Calculated properties

Q: What does LDA give for a sheet of HfZr2S6 (P-31m) (2 layers)?
A: The ionization potential (IP) is 6.57 eV.

Q: What does HSE06 give for Ba$_{3}$IrC$_{3}$N$_{3}$(0001) (P6$_{3}$/m) (5.7 Å film)?
A: The ionization potential (IP) is 2.11 eV.

Task: estimate the PBEsol result for Se-site N (site 3 of 3) in a sheet of ordered InTe$_{0.25}$Se$_{0.375}$S$_{0.375}$ (1 in 6) (remark: doubtful).
Answer: ionization potential (IP) 5.32 eV

Task: estimate the HISS result for K$_{2}$LiScCl$_{6}$(100) (I4/m) (3.4 Å film).
Answer: ionization potential (IP) 7.91 eV

Task: estimate the PBEsol result for NaMg$_{2}$AlSe$_{4}$(100) (I$\bar{4}$2m) (6.3 Å film).
Answer: ionization potential (IP) 5.45 eV

Task: estimate the PBEsol result for CsAsF$_{4}$(100) (C2) (15.2 Å film).
Answer: ionization potential (IP) 6.88 eV

Q: What does vdW-DF-C09 give for a 2D form of BiIn$_{2}$Sb$_{3}$Te$_{9}$ (Cm) (2 layers)?
A: The ionization potential (IP) is 4.96 eV.

Q: What does HSE12s give for a 2D form of Ga$_{2}$Se$_{5}$ (C2/m) (2 layers)?
A: The ionization potential (IP) is 5.95 eV.

Q: What does HSE06 give for PbSnSSe(11$\bar{2}$0) (R3m) (6.3 Å film) (remark: doubtful: the cells may differ in a second way, such as a distortion that only some of them made, so their differences needn't come from the stated change)?
A: The ionization potential (IP) is 4.61 eV.

Q: What does r2SCAN give for α-ThCl$_{4}$(001) (12.8 Å film)?
A: The ionization potential (IP) is 8.72 eV.

Task: estimate the HSE06 result for the (100) surface of Cu2SiS3 (Cmc21) (5.4 Å film).
Answer: ionization potential (IP) 5.97 eV

Task: estimate the r2SCAN result for ordered Ba$_{0.5}$Sr$_{0.5}$O(11$\bar{2}$0) (P$\bar{6}$m2) (5.5 Å film).
Answer: ionization potential (IP) 2.28 eV

Q: What does HISS give for a sheet of In3SeF7 (remark: doubtful)?
A: The ionization potential (IP) is 8.72 eV.

Q: What does LDA give for BaSrCdPBi(110) (Cmc2$_{1}$) (13.3 Å film)?
A: The ionization potential (IP) is 2.98 eV.

Q: What does rev-vdW-DF2 give for the (11-20) surface of SrHSBr (P63mc) (7.0 Å film)?
A: The ionization potential (IP) is 5.43 eV.

Task: estimate the r2SCAN+D3(BJ)-ATM result for Cu$_{2}$ZnI$_{4}$(101) (I$\bar{4}$2m) (15.9 Å film).
Answer: ionization potential (IP) 5.40 eV

Task: estimate the PBEsol result for BiInSe$_{3}$(010) (Pnma) (4.1 Å film).
Answer: ionization potential (IP) 6.01 eV

Q: What does rSCAN give for a 2D form of ordered GeS$_{0.5}$Te$_{0.5}$ (Pmc2$_{1}$) (1 layer) (remark: doubtful)?
A: The ionization potential (IP) is 4.61 eV.

Task: estimate the HISS result for LaCoN$_{3}$(010) (C2/m) (4.0 Å film).
Answer: ionization potential (IP) 3.92 eV

Task: estimate the LDA result for the (11-20) surface of MgBiO3 (R-3) (11.1 Å film).
Answer: ionization potential (IP) 6.25 eV

Q: What does HISS give for the (010) surface of SrSn5Te6 (C2/m) (20.2 Å film)?
A: The ionization potential (IP) is 5.11 eV.

Q: What does rMS-RPBEl give for a 2D form of ordered Hf$_{0.6}$Ti$_{0.4}$S$_{0.8}$Se$_{1.2}$?
A: The ionization potential (IP) is 5.67 eV.

Q: What does HSEsol give for a (10$\bar{1}$0)-oriented slab of Li$_{3}$YAs$_{2}$ (about 11 Å thick (on the ordered crystal's own axes), with Na for the outermost Li)?
A: The ionization potential (IP) is 3.23 eV.

Experiment gives SnS (Pnma) an ionisation energy of 4.71 eV (single crystal, (100) face, XPS valence band edge and secondary electron cutoff).
Q: What does MS0 give for SnS(100) (I4/m) (11.1 Å film)?
A: The ionization potential (IP) is 5.28 eV.